Relaxed structures from a DFT study of interstitial W in MoSi2 (P6222)

They can include metastable forms and reference structures, such as a clean host or a free molecule. Learned potentials proposed many of the starting structures, and made any amorphous part.

A periodic cell (Mo24Si48W, charge -2), relaxed in r2SCAN with forces of up to 0.13 eV/Å left:
73
Lattice="0 -7.9397 -6.5772 0 -7.9397 6.5772 -9.1679 0 -6.5772" pbc="T T T"
Si -8.062 -8.578 -10.962
Mo -8.021 -9.948 -8.813
Si -5.689 -8.644 -8.751
Si -8.04 -7.361 -8.771
Mo -5.713 -6.125 -8.721
Si -8.192 -4.793 -8.61
Si -7.114 -13.333 -6.831
Si -6.833 -10.663 -6.64
Si -9.15 -9.257 -6.622
Si -4.559 -9.271 -6.64
Mo -6.863 -7.978 -6.581
Mo -2.268 -7.978 -6.573
Si -9.159 -6.693 -6.569
Si -4.534 -6.68 -6.598
Si -6.846 -5.307 -6.597
Si -9.159 -1.298 -6.588
Mo -9.166 -3.968 -6.548
Mo -4.539 -3.991 -6.543
Si -6.928 -2.639 -6.516
W -5.588 -13.131 -5.122
Si -8.127 -11.112 -4.607
Mo -5.761 -9.924 -4.469
Si -3.535 -11.413 -4.406
Mo -1.149 -9.944 -4.395
Si -3.456 -8.654 -4.419
Si -8.022 -8.573 -4.413
Si -5.686 -7.314 -4.444
Si -1.153 -7.316 -4.388
Mo -8.016 -5.964 -4.433
Mo -3.403 -5.988 -4.417
Si -1.127 -4.668 -4.405
Si -5.742 -4.636 -4.426
Si -8.015 -3.331 -4.396
Si -3.38 -3.34 -4.422
Mo -5.724 -2.018 -4.423
Si -5.619 -15.369 -4.267
Mo -8.148 -13.925 -4.322
Si -6.526 -12.047 -3.34
Mo -5.735 -5.998 -2.307
Si -8.039 -4.62 -2.293
Si -3.334 -4.626 -2.282
Si -5.785 -3.333 -2.289
Mo -3.353 -1.972 -2.288
Si -3.412 -15.305 -2.185
Mo -1.087 -13.923 -2.172
Si -3.44 -12.62 -2.21
Si -1.197 -11.29 -2.234
Mo -7.995 -9.93 -2.184
Mo -3.395 -9.923 -2.185
Si -1.107 -8.617 -2.206
Si -5.723 -8.511 -2.236
Si -8.043 -7.309 -2.201
Si -3.436 -7.322 -2.249
Mo -1.161 -5.984 -2.163
Si -1.145 -3.322 -2.2
Si -5.593 -10.828 -1.866
Mo -4.493 -3.827 -0.298
Mo -0.021 -11.908 -0.077
Si -4.468 -6.589 -0.132
Si -0.026 -14.609 0.01
Si -2.288 -13.218 -0.033
Si -2.263 -10.617 -0.028
Si -4.564 -9.179 0.023
Mo -2.267 -7.971 -0.016
Mo -6.863 -7.894 0.032
Si -2.318 -5.25 -0.001
Si -2.274 -2.671 -0.003
Mo -1.104 -9.958 2.147
Si -3.412 -8.614 2.185
Si -1.09 -7.326 2.205
Si -1.185 -4.664 2.182
Mo -3.265 -6.137 2.277
Si -1.097 -8.614 4.374

A periodic cell (Mo24Si48W, charge -2, atomic moments summing to 1.6 μB), relaxed in r2SCAN with forces of up to 0.15 eV/Å left:
73
Lattice="0 -7.9397 -6.5772 0 -7.9397 6.5772 -9.1679 0 -6.5772" pbc="T T T"
Si -8.056 -8.586 -10.969
Mo -8.024 -9.948 -8.813
Si -5.681 -8.638 -8.754
Si -8.038 -7.358 -8.773
Mo -5.715 -6.082 -8.709
Si -8.192 -4.795 -8.594
Si -7.079 -13.332 -6.802
Si -6.822 -10.663 -6.638
Si -9.149 -9.254 -6.624
Si -4.554 -9.271 -6.636
Mo -6.858 -7.98 -6.587
Mo -2.267 -7.971 -6.581
Si -9.159 -6.685 -6.566
Si -4.537 -6.681 -6.593
Si -6.846 -5.308 -6.584
Si -9.165 -1.304 -6.591
Mo -4.541 -3.994 -6.536
Si -6.929 -2.654 -6.508
W -5.531 -13.09 -5.094
Si -8.149 -11.101 -4.62
Mo -5.753 -9.927 -4.455
Si -3.552 -11.414 -4.417
Mo -1.151 -9.943 -4.399
Si -8.015 -8.57 -4.4
Si -3.45 -8.649 -4.423
Si -5.691 -7.315 -4.44
Si -1.147 -7.322 -4.39
Mo -8.013 -5.963 -4.43
Mo -3.402 -5.991 -4.428
Si -1.132 -4.661 -4.406
Si -5.742 -4.638 -4.423
Si -8.021 -3.34 -4.387
Si -3.378 -3.339 -4.421
Mo -5.729 -2.012 -4.417
Si -5.641 -15.357 -4.287
Mo -8.133 -13.935 -4.342
Si -6.574 -12.044 -3.357
Si -3.446 -7.321 -2.251
Mo -5.739 -5.992 -2.3
Si -8.03 -4.628 -2.277
Si -3.332 -4.629 -2.291
Si -5.79 -3.339 -2.293
Mo -3.348 -1.967 -2.287
Si -3.419 -15.305 -2.182
Mo -1.089 -13.925 -2.174
Si -3.437 -12.608 -2.208
Si -1.195 -11.291 -2.237
Mo -8 -9.929 -2.167
Mo -3.399 -9.932 -2.193
Si -1.107 -8.617 -2.208
Si -5.715 -8.513 -2.247
Si -8.04 -7.309 -2.194
Mo -1.153 -5.985 -2.173
Si -1.141 -3.317 -2.206
Si -5.588 -10.855 -1.858
Mo -4.479 -3.818 -0.314
Mo -0.019 -11.912 -0.08
Si -4.489 -6.597 -0.133
Si -0.014 -14.616 0.011
Si -2.284 -13.225 -0.033
Si -2.264 -10.616 -0.032
Si -4.564 -9.184 0.024
Mo -2.273 -7.961 -0.022
Mo -6.862 -7.926 0.022
Si -2.325 -5.255 -0.008
Mo -0.002 -3.977 0.038
Si -2.274 -2.675 -0.002
Mo -1.112 -9.955 2.132
Si -3.421 -8.612 2.179
Si -1.089 -7.33 2.202
Si -1.191 -4.665 2.181
Mo -3.273 -6.134 2.291
Si -1.1 -8.616 4.372

A periodic cell (Mo24Si48W, charge -1, atomic moments summing to 0.8 μB), relaxed in r2SCAN with forces of up to 0.16 eV/Å left:
73
Lattice="0 -7.9397 -6.5772 0 -7.9397 6.5772 -9.1679 0 -6.5772" pbc="T T T"
Si -8.055 -8.582 -10.965
Mo -8.023 -9.945 -8.813
Si -8.042 -7.354 -8.771
Si -5.686 -8.646 -8.75
Mo -5.714 -6.082 -8.72
Si -8.19 -4.782 -8.604
Si -7.1 -13.327 -6.827
Si -6.827 -10.662 -6.638
Si -9.152 -9.256 -6.622
Si -4.559 -9.27 -6.635
Mo -6.859 -7.979 -6.586
Mo -2.268 -7.973 -6.577
Si -9.158 -6.687 -6.567
Si -4.537 -6.68 -6.593
Si -6.847 -5.305 -6.588
Si -9.159 -1.299 -6.591
Mo -4.54 -3.997 -6.537
Si -6.925 -2.647 -6.51
W -5.552 -13.129 -5.127
Si -8.148 -11.105 -4.616
Si -3.538 -11.413 -4.413
Mo -5.752 -9.928 -4.447
Mo -1.15 -9.941 -4.395
Si -3.453 -8.652 -4.421
Si -8.022 -8.57 -4.404
Si -5.69 -7.31 -4.443
Si -1.149 -7.32 -4.389
Mo -8.016 -5.966 -4.432
Mo -3.406 -5.989 -4.417
Si -1.134 -4.664 -4.402
Si -5.744 -4.636 -4.422
Si -8.02 -3.332 -4.392
Si -3.385 -3.337 -4.418
Mo -5.726 -2.016 -4.416
Si -5.62 -15.371 -4.275
Mo -8.128 -13.92 -4.326
Si -6.548 -12.056 -3.375
Si -3.436 -7.324 -2.256
Mo -5.737 -5.997 -2.305
Si -8.042 -4.621 -2.289
Si -3.339 -4.63 -2.284
Si -5.787 -3.334 -2.29
Mo -3.356 -1.974 -2.282
Si -3.414 -15.305 -2.181
Mo -1.089 -13.923 -2.172
Si -3.436 -12.613 -2.207
Si -1.197 -11.288 -2.235
Mo -7.991 -9.94 -2.186
Mo -3.4 -9.928 -2.196
Si -1.105 -8.617 -2.207
Si -5.718 -8.515 -2.246
Si -8.041 -7.308 -2.198
Mo -1.159 -5.985 -2.169
Si -1.151 -3.323 -2.201
Si -5.588 -10.863 -1.862
Mo -4.494 -3.822 -0.3
Mo -0.025 -11.911 -0.077
Si -4.468 -6.605 -0.144
Si -0.02 -14.609 0.014
Si -2.288 -13.223 -0.03
Si -2.265 -10.618 -0.027
Si -4.563 -9.187 0.024
Mo -2.269 -7.968 -0.023
Mo -6.856 -7.899 0.03
Si -2.319 -5.249 -0.001
Mo 0.001 -3.966 0.031
Si -2.274 -2.67 0
Mo -1.112 -9.953 2.145
Si -3.412 -8.613 2.186
Si -1.092 -7.327 2.203
Si -1.186 -4.665 2.182
Mo -3.274 -6.134 2.29
Si -1.097 -8.614 4.373

A periodic cell (Mo24Si48W, charge -4), relaxed in r2SCAN with forces of up to 0.23 eV/Å left:
73
Lattice="0 -7.9397 -6.5772 0 -7.9397 6.5772 -9.1679 0 -6.5772" pbc="T T T"
W -8.758 -7.956 -12.529
Si -7.777 -8.527 -10.581
Si -5.678 -8.552 -8.763
Mo -8.007 -9.981 -8.705
Mo -5.662 -5.911 -8.68
Si -7.938 -4.572 -8.714
Si -8.041 -7.216 -8.646
Mo -2.363 -7.995 -6.676
Si -4.605 -9.231 -6.586
Mo -6.859 -7.939 -6.557
Si -4.545 -6.673 -6.572
Mo -9.164 -4.082 -6.58
Si -6.881 -13.308 -6.483
Mo -4.596 -11.926 -6.547
Si -6.823 -10.625 -6.525
Si -9.147 -9.198 -6.543
Si -9.151 -6.653 -6.541
Si -6.841 -5.239 -6.545
Si -6.889 -2.569 -6.547
Mo -9.069 -11.728 -6.341
Si -5.722 -15.126 -4.479
Mo -1.168 -9.972 -4.389
Mo -5.678 -9.895 -4.367
Si -3.416 -8.59 -4.39
Si -5.695 -7.257 -4.387
Mo -7.984 -5.967 -4.39
Mo -3.403 -5.95 -4.405
Si -5.762 -4.587 -4.368
Si -8.009 -3.292 -4.388
Si -3.389 -3.318 -4.374
Si -5.732 -12.559 -4.329
Si -3.421 -11.278 -4.346
Si -7.909 -11.226 -4.287
Si -8.016 -8.576 -4.349
Si -1.187 -7.25 -4.34
Si -1.137 -4.619 -4.346
Mo -5.723 -1.973 -4.343
Mo -7.907 -13.773 -4.165
Mo -1.191 -13.939 -2.419
Si -5.567 -8.589 -2.276
Si -3.504 -15.233 -2.22
Si -3.401 -12.566 -2.194
Si -1.122 -11.286 -2.17
Mo -8.037 -9.952 -2.184
Mo -3.369 -9.944 -2.219
Si -1.092 -8.612 -2.22
Si -3.403 -7.277 -2.198
Mo -1.172 -5.969 -2.166
Mo -5.681 -5.918 -2.241
Si -3.449 -4.631 -2.206
Si -1.2 -3.359 -2.226
Si -5.757 -3.341 -2.166
Mo -3.501 -2.033 -2.211
Si -5.715 -11.226 -2.144
Si -8.076 -7.286 -2.144
Si -8.051 -4.639 -2.131
Si -0.145 -13.943 -0.319
Si -0.494 -1.799 -0.321
Mo -6.517 -7.951 -0.22
Si -2.34 -13.162 -0.019
Mo -4.542 -11.869 0.043
Si -2.234 -10.583 0.012
Si -4.484 -9.284 -0.008
Mo -2.239 -7.957 -0.006
Si -4.5 -6.624 -0.034
Si -2.304 -5.299 -0.005
Si -2.5 -2.758 0.021
Si -1.125 -7.324 2.14
Mo -1.188 -9.886 2.236
Si -3.454 -8.574 2.192
Mo -3.48 -5.942 2.169
Si -1.195 -4.597 2.16
Si -1.134 -8.536 4.304

A periodic cell (Mo24Si48W, charge -3, atomic moments summing to 0.8 μB), relaxed in r2SCAN with forces of up to 0.15 eV/Å left:
73
Lattice="0 -7.9397 -6.5772 0 -7.9397 6.5772 -9.1679 0 -6.5772" pbc="T T T"
Si -8.064 -8.582 -10.968
Mo -8.021 -9.951 -8.812
Si -5.685 -8.64 -8.756
Si -8.036 -7.364 -8.778
Mo -5.715 -6.132 -8.709
Si -8.193 -4.802 -8.609
Si -7.096 -13.339 -6.81
Si -6.828 -10.669 -6.637
Si -9.146 -9.257 -6.624
Si -4.553 -9.272 -6.642
Mo -6.863 -7.979 -6.582
Mo -2.268 -7.975 -6.578
Si -9.157 -6.692 -6.569
Si -4.534 -6.679 -6.598
Si -6.845 -5.309 -6.595
Si -9.166 -1.303 -6.589
Mo -4.538 -3.987 -6.541
Si -6.936 -2.647 -6.511
W -5.573 -13.09 -5.093
Si -8.125 -11.128 -4.6
Mo -5.76 -9.922 -4.485
Si -3.555 -11.416 -4.411
Mo -1.15 -9.945 -4.399
Si -3.454 -8.652 -4.42
Si -8.014 -8.579 -4.409
Si -5.686 -7.32 -4.443
Si -1.152 -7.317 -4.389
Mo -8.013 -5.963 -4.432
Mo -3.399 -5.992 -4.427
Si -1.127 -4.665 -4.407
Si -5.741 -4.637 -4.427
Si -8.018 -3.339 -4.391
Si -3.375 -3.341 -4.425
Mo -5.728 -2.016 -4.423
Si -5.635 -15.356 -4.281
Mo -8.158 -13.938 -4.342
Si -6.531 -12.034 -3.308
Mo -5.741 -5.992 -2.302
Si -8.029 -4.625 -2.283
Si -3.327 -4.625 -2.289
Si -5.785 -3.338 -2.289
Mo -3.34 -1.963 -2.294
Si -3.417 -15.304 -2.188
Mo -1.087 -13.925 -2.176
Si -3.445 -12.614 -2.211
Si -1.196 -11.293 -2.236
Mo -8.007 -9.912 -2.162
Mo -3.389 -9.927 -2.18
Si -1.109 -8.616 -2.207
Si -5.722 -8.503 -2.242
Si -8.042 -7.309 -2.199
Si -3.446 -7.32 -2.244
Mo -1.157 -5.984 -2.163
Si -1.137 -3.316 -2.204
Si -5.595 -10.8 -1.853
Mo -4.476 -3.828 -0.309
Mo -0.015 -11.909 -0.079
Si -4.484 -6.576 -0.121
Si -0.02 -14.616 0.008
Si -2.286 -13.22 -0.036
Si -2.261 -10.615 -0.031
Si -4.565 -9.171 0.023
Mo -2.268 -7.966 -0.016
Mo -6.871 -7.92 0.026
Si -2.322 -5.256 -0.008
Mo -0.003 -3.982 0.034
Si -2.274 -2.677 -0.004
Mo -1.1 -9.962 2.134
Si -3.42 -8.612 2.177
Si -1.087 -7.329 2.202
Si -1.191 -4.664 2.18
Mo -3.269 -6.133 2.277
Si -1.1 -8.615 4.372

A periodic cell (Mo24Si48W, charge -1, atomic moments summing to 0.8 μB), relaxed in r2SCAN with forces of up to 0.21 eV/Å left:
73
Lattice="0 -7.9397 -6.5772 0 -7.9397 6.5772 -9.1679 0 -6.5772" pbc="T T T"
Si -8.011 -8.639 -11.047
Si -8.17 -4.521 -9.058
Si -7.93 -7.386 -8.933
Mo -8.006 -9.944 -8.801
Si -5.667 -8.612 -8.825
Mo -7.288 -5.747 -7.347
Si -6.77 -2.464 -6.866
Si -9.161 -14.629 -6.636
Si -6.859 -13.231 -6.644
Mo -9.149 -11.944 -6.646
Si -6.839 -10.665 -6.602
Si -4.588 -9.274 -6.621
Mo -2.286 -7.979 -6.604
Si -4.718 -6.67 -6.649
Mo -6.898 -8.209 -6.493
Si -6.841 -4.322 -5.652
Mo -8.023 -13.943 -4.529
Si -5.721 -12.563 -4.505
Si -7.982 -11.252 -4.509
Si -3.342 -3.307 -4.471
Si -3.413 -11.297 -4.431
Mo -5.665 -10.007 -4.39
Mo -1.148 -9.926 -4.396
Si -8.066 -8.631 -4.413
Si -3.453 -8.627 -4.43
Si -5.722 -7.326 -4.442
Si -1.094 -7.333 -4.426
Mo -8.097 -6.025 -4.366
Mo -3.389 -6.006 -4.418
Si -1.136 -4.678 -4.449
Mo -5.698 -2.056 -4.436
Si -8.223 -3.28 -4.25
Si -5.334 -4.608 -4.129
W -5.537 -13.95 -2.515
Si -3.401 -12.615 -2.279
Si -5.742 -11.363 -2.284
Mo -8.045 -9.932 -2.303
Si -5.658 -8.63 -2.277
Si -3.418 -15.26 -2.231
Mo -1.16 -13.942 -2.215
Si -1.175 -11.302 -2.234
Mo -3.398 -9.967 -2.248
Si -1.075 -8.61 -2.223
Si -8.053 -7.326 -2.233
Si -3.409 -7.348 -2.242
Mo -5.696 -6.023 -2.206
Mo -1.076 -5.981 -2.233
Si -7.982 -4.679 -2.222
Si -3.333 -4.659 -2.218
Si -5.742 -3.298 -2.174
Si -1.174 -3.321 -2.22
Mo -3.403 -2.015 -2.234
Si -2.31 -13.249 -0.067
Mo -4.566 -11.912 -0.073
Si -2.262 -10.65 -0.079
Si -4.523 -9.276 -0.065
Mo -6.859 -7.985 -0.071
Mo -2.274 -8.008 -0.071
Si -4.523 -6.691 -0.077
Si -2.236 -5.28 -0.057
Mo -4.554 -4.003 -0.07
Si -0.023 -1.349 -0.051
Si 0.001 -9.318 -0.039
Mo -0.051 -3.886 0.037
Si -2.287 -2.673 -0.025
Si -0.048 -6.827 0.071
Mo -1.152 -9.98 2.135
Si -5.624 -7.394 2.054
Mo -3.353 -6.015 2.053
Si -3.422 -8.64 2.15
Si -1.157 -7.335 2.182
Si -1.198 -4.675 2.154
Si -1.131 -8.629 4.348

A periodic cell (Mo24Si48W, charge -2), relaxed in r2SCAN with forces of up to 0.13 eV/Å left:
73
Lattice="0 -7.9397 -6.5772 0 -7.9397 6.5772 -9.1679 0 -6.5772" pbc="T T T"
Si -8.046 -8.51 -10.98
Mo -8.081 -9.897 -8.796
Si -5.748 -8.697 -8.668
Si -8.077 -7.278 -8.731
Mo -5.733 -5.936 -8.675
Si -8.021 -4.541 -8.726
W -7.501 -13.03 -7.308
Si -4.613 -9.277 -6.576
Mo -6.904 -7.974 -6.566
Mo -2.274 -7.918 -6.601
Si -4.566 -6.657 -6.583
Si -6.898 -5.23 -6.576
Si -6.864 -2.624 -6.618
Si -9.161 -1.254 -6.611
Si -9.138 -14.604 -6.469
Si -6.954 -10.648 -6.514
Mo -4.611 -3.926 -6.544
Si -6.066 -13.809 -5.731
Si -8.024 -3.139 -4.551
Si -5.697 -7.311 -4.453
Mo -8.075 -5.968 -4.506
Mo -3.408 -5.958 -4.46
Si -3.434 -11.243 -4.412
Mo -5.719 -9.912 -4.403
Mo -1.172 -9.888 -4.424
Si -3.448 -8.602 -4.447
Si -8.106 -8.549 -4.368
Si -1.145 -7.247 -4.361
Si -5.775 -4.611 -4.382
Si -3.468 -3.303 -4.352
Mo -5.755 -1.984 -4.369
Si -8.043 -11.216 -4.342
Si -1.216 -4.584 -4.322
Mo -8.013 -13.785 -4.185
Si -5.751 -15.37 -4.143
Si -5.751 -12.379 -4.091
Si -8.371 -4.41 -2.696
Mo -5.591 -6.061 -2.366
Si -5.672 -8.586 -2.253
Si -3.376 -7.324 -2.346
Si -3.494 -15.231 -2.177
Mo -1.163 -13.839 -2.229
Si -3.428 -12.554 -2.173
Mo -8.05 -9.9 -2.215
Mo -3.432 -9.917 -2.224
Si -1.123 -8.583 -2.19
Si -7.986 -7.157 -2.217
Mo -1.208 -5.948 -2.169
Si -3.445 -4.649 -2.223
Si -1.211 -3.289 -2.186
Mo -3.51 -2.002 -2.16
Si -5.748 -11.153 -2.09
Si -1.25 -11.165 -2.103
Si -5.885 -3.438 -2.148
Si -4.389 -6.764 -0.285
Mo -6.746 -8.023 -0.116
Si -2.3 -13.128 0.011
Si -4.589 -9.259 -0.004
Si -0.056 -9.23 0.04
Mo -2.295 -7.93 0.02
Si -0.032 -6.642 -0.011
Si -2.322 -5.248 0
Mo -4.608 -4.054 -0.006
Mo -0.033 -3.931 -0.02
Si -2.314 -2.659 -0.03
Si -2.365 -10.533 0.069
Mo -0.213 -11.692 0.188
Si -3.479 -8.575 2.211
Si -1.188 -7.262 2.212
Mo -3.525 -5.942 2.221
Si -1.226 -4.583 2.16
Mo -1.256 -9.828 2.293
Si -1.098 -8.517 4.401

A periodic cell (Mo24Si48W, charge -2), relaxed in r2SCAN with forces of up to 0.12 eV/Å left:
73
Lattice="0 -7.9397 -6.5772 0 -7.9397 6.5772 -9.1679 0 -6.5772" pbc="T T T"
Si -8 -8.596 -10.974
Si -5.678 -8.587 -8.771
Si -8.077 -7.292 -8.815
Mo -5.686 -5.981 -8.834
Si -7.978 -4.549 -8.815
Mo -8.046 -9.901 -8.745
Si -6.957 -5.488 -6.812
Si -9.13 -14.589 -6.578
Si -6.885 -13.192 -6.57
Mo -9.167 -11.916 -6.606
Si -6.869 -10.627 -6.609
Si -4.561 -9.223 -6.6
Mo -6.867 -7.93 -6.617
Mo -2.27 -7.934 -6.56
Si -4.535 -6.623 -6.591
Mo -9.152 -4.009 -6.639
Si -9.001 -1.31 -6.605
Mo -4.502 -4.076 -6.492
Si -6.899 -3.633 -5.578
Si -5.75 -12.61 -4.479
Si -8.005 -11.286 -4.459
Mo -5.703 -9.909 -4.495
Si -8.099 -8.528 -4.476
Si -5.656 -15.22 -4.371
Si -3.421 -11.235 -4.415
Mo -1.179 -9.907 -4.365
Si -3.466 -8.576 -4.383
Si -5.718 -7.27 -4.437
Si -1.101 -7.292 -4.392
Mo -3.406 -5.988 -4.359
Mo -8.037 -5.929 -4.414
Si -1.144 -4.617 -4.39
Si -3.361 -3.292 -4.385
Mo -8.059 -13.846 -4.348
Mo -5.593 -1.914 -4.328
Si -5.493 -4.691 -4.214
Si -8.432 -3.395 -4.091
Si -5.522 -11.409 -2.461
Mo -8.214 -9.908 -2.47
Si -5.785 -8.517 -2.325
Si -3.427 -15.228 -2.19
Mo -1.158 -13.907 -2.189
Si -3.383 -12.606 -2.175
Si -1.226 -11.261 -2.175
Mo -3.481 -9.938 -2.199
Si -1.149 -8.567 -2.202
Si -8.063 -7.31 -2.21
Si -3.48 -7.304 -2.183
Mo -5.715 -5.979 -2.184
Mo -1.171 -5.953 -2.212
Si -3.387 -4.611 -2.197
Si -5.752 -3.29 -2.197
Si -1.163 -3.301 -2.244
Mo -3.393 -1.972 -2.166
Si -7.987 -4.69 -2.138
W -6.434 -10.175 -0.759
Si -2.27 -13.24 0.021
Si -2.319 -10.64 -0.016
Si -0.031 -9.223 -0.04
Mo -2.28 -7.899 -0.038
Si -4.551 -6.6 -0.003
Si -0.032 -6.64 -0.039
Si -2.292 -5.263 -0.046
Mo -4.577 -3.971 -0.034
Si -2.242 -2.67 -0.026
Si -4.498 -9.104 0.115
Mo -6.819 -7.717 0.131
Mo -1.207 -9.898 2.081
Si -1.222 -4.676 2.142
Si -3.396 -8.58 2.219
Si -1.126 -7.28 2.183
Mo -3.404 -5.936 2.172
Si -1.145 -8.601 4.386

A periodic cell (Mo24Si48W, charge -3, atomic moments summing to 0.9 μB), relaxed in r2SCAN with forces of up to 0.19 eV/Å left:
73
Lattice="0 -7.9397 -6.5772 0 -7.9397 6.5772 -9.1679 0 -6.5772" pbc="T T T"
Si -8.043 -8.578 -10.928
Mo -8.035 -9.929 -8.777
Mo -5.775 -5.922 -8.805
Si -5.741 -8.577 -8.716
Si -8.065 -7.279 -8.748
Si -8.031 -4.599 -8.713
Si -4.379 -6.398 -6.914
Si -6.883 -10.579 -6.571
Si -4.698 -9.279 -6.588
Mo -7.007 -7.98 -6.573
Mo -2.191 -7.864 -6.583
Si -9.159 -1.269 -6.555
Si -9.153 -14.562 -6.517
Si -6.871 -13.17 -6.521
Mo -9.138 -11.865 -6.542
Mo -4.573 -11.844 -6.51
Si -6.893 -5.295 -6.549
Si -6.88 -2.661 -6.525
W -4.642 -7.496 -4.988
Mo -8.263 -5.922 -4.508
Si -5.702 -15.237 -4.35
Mo -8.029 -13.87 -4.363
Si -5.777 -12.513 -4.354
Si -8.265 -8.655 -4.425
Si -5.741 -4.803 -4.369
Si -7.966 -3.368 -4.364
Si -3.474 -11.31 -4.319
Si -8.002 -11.244 -4.328
Mo -1.071 -9.942 -4.344
Si -3.137 -8.929 -4.256
Si -1.116 -7.202 -4.35
Si -1.084 -4.536 -4.316
Si -3.454 -3.246 -4.317
Mo -5.711 -1.991 -4.341
Mo -5.838 -9.96 -4.248
Mo -3.234 -5.664 -4.237
Si -6.538 -7.347 -3.869
Si -3.403 -15.259 -2.245
Mo -1.113 -13.859 -2.165
Si -1.128 -11.263 -2.154
Si -1.131 -8.561 -2.164
Si -3.478 -7.298 -2.224
Si -7.989 -4.645 -2.189
Si -5.777 -3.359 -2.175
Si -3.362 -12.535 -2.146
Si -5.821 -11.264 -2.145
Mo -3.388 -9.959 -2.093
Mo -8.074 -9.897 -2.146
Si -5.644 -8.61 -2.065
Si -8.064 -7.236 -2.073
Mo -1.125 -5.923 -2.131
Si -3.398 -4.551 -2.094
Si -1.181 -3.254 -2.138
Mo -3.451 -1.926 -2.136
Mo -5.691 -6.011 -1.986
Mo -4.593 -11.883 0.003
Si -0.044 -9.246 -0.033
Mo -2.318 -7.932 0.026
Si -4.541 -6.655 0.049
Si -0.06 -6.655 -0.019
Si -2.296 -5.223 0.028
Mo -0.017 -3.892 0.014
Si -2.294 -2.616 0.044
Si -2.206 -13.163 0.082
Si -2.273 -10.614 0.051
Si -4.581 -9.249 0.06
Mo -6.862 -7.954 0.084
Mo -1.19 -9.889 2.22
Si -3.466 -8.596 2.211
Si -1.201 -7.263 2.2
Mo -3.446 -5.935 2.226
Si -1.203 -4.582 2.205
Si -1.105 -8.554 4.428

A periodic cell (Mo24Si48W, charge -3, atomic moments summing to 0.9 μB), relaxed in r2SCAN with forces of up to 0.13 eV/Å left:
73
Lattice="0 -7.9397 -6.5772 0 -7.9397 6.5772 -9.1679 0 -6.5772" pbc="T T T"
W -8.77 -7.937 -12.512
Si -7.772 -8.537 -10.583
Si -5.675 -8.564 -8.756
Mo -8.004 -9.984 -8.709
Si -8.032 -7.216 -8.657
Mo -5.668 -5.921 -8.701
Si -7.938 -4.588 -8.728
Mo -2.363 -7.98 -6.67
Mo -4.593 -11.921 -6.552
Si -4.602 -9.23 -6.581
Mo -6.856 -7.936 -6.559
Si -4.552 -6.665 -6.57
Mo -9.16 -4.081 -6.582
Si -6.875 -13.257 -6.513
Si -6.825 -10.611 -6.527
Si -9.145 -9.194 -6.545
Si -9.146 -6.654 -6.546
Si -6.843 -5.243 -6.548
Si -6.888 -2.575 -6.545
Mo -9.076 -11.716 -6.348
Si -5.678 -15.155 -4.446
Mo -1.174 -9.962 -4.397
Mo -5.682 -9.897 -4.367
Si -8.016 -8.575 -4.351
Si -3.427 -8.594 -4.389
Si -5.7 -7.259 -4.379
Mo -7.986 -5.965 -4.392
Mo -3.412 -5.949 -4.394
Si -5.761 -4.596 -4.365
Si -1.14 -4.621 -4.353
Si -8.008 -3.291 -4.392
Si -3.395 -3.317 -4.374
Si -5.722 -12.554 -4.338
Si -3.417 -11.272 -4.345
Si -7.913 -11.231 -4.295
Si -1.215 -7.275 -4.321
Mo -5.715 -1.979 -4.349
Mo -7.914 -13.807 -4.208
Mo -1.184 -13.942 -2.425
Si -5.598 -8.591 -2.256
Si -3.498 -15.234 -2.221
Si -3.398 -12.565 -2.197
Si -1.127 -11.283 -2.172
Mo -8.032 -9.957 -2.189
Mo -3.38 -9.942 -2.211
Si -1.093 -8.617 -2.21
Si -3.415 -7.283 -2.196
Mo -1.157 -5.964 -2.173
Mo -5.688 -5.921 -2.22
Si -3.44 -4.63 -2.202
Si -1.197 -3.358 -2.229
Si -5.759 -3.34 -2.163
Mo -3.494 -2.03 -2.206
Si -5.719 -11.231 -2.147
Si -8.083 -7.288 -2.137
Si -8.059 -4.636 -2.143
Si -0.163 -13.932 -0.323
Si -0.475 -1.791 -0.323
Mo -6.522 -7.937 -0.166
Si -2.353 -13.163 -0.014
Mo -4.55 -11.875 0.04
Si -2.236 -10.584 0.01
Si -4.482 -9.281 -0.002
Mo -2.24 -7.952 -0.01
Si -4.491 -6.614 -0.027
Si -2.295 -5.299 -0.007
Si -2.486 -2.756 0.02
Si -1.121 -7.324 2.136
Mo -1.184 -9.887 2.233
Si -3.438 -8.578 2.194
Mo -3.469 -5.941 2.169
Si -1.193 -4.596 2.157
Si -1.136 -8.539 4.303
